According to PET-MAD-S 1.6 (machine-learned potential), MgO (magnesia) in No. 225 has a mean atomic volume of 9.3 Å^3/atom. As measured, it has a volume of 9.35 Å³/atom (300 K, diffraction).

At the LAK level, As1 In2 P1 in No. 115 shows a mean atomic volume of 28.2 Å^3/atom.

According to CHGNet 0.3.0 (machine-learned potential), Cd2 S1 Se1 in No. 115 has a mean atomic volume of 28.0 Å^3/atom.

At the PBE level, Al2 Nb1 O8 Ta1 in No. 8 (-2% biaxial strain in the (001) plane) shows a mean atomic volume of 12.1 Å^3/atom.

At the MACE-MPA-0 (machine-learned potential) level, O9 Ru1 Sr3 Ti1 Zr1 in No. 156 (-1.6% uniaxial strain along [0001]) shows a mean atomic volume of 13.1 Å^3/atom.

According to MACE-MPA-0 (machine-learned potential), C5 Ta3 W2 in No. 166 (at 2 GPa) has a mean atomic volume of 10.8 Å^3/atom.

According to PBE+D3(BJ), Mo1 Se4 W1 in No. 187 (+0.75% biaxial strain in the (0001) plane) has a mean atomic volume of 20.0 Å^3/atom.

According to PBE, F4 Rb1 Tl1 in No. 127 has a mean atomic volume of 20.4 Å^3/atom.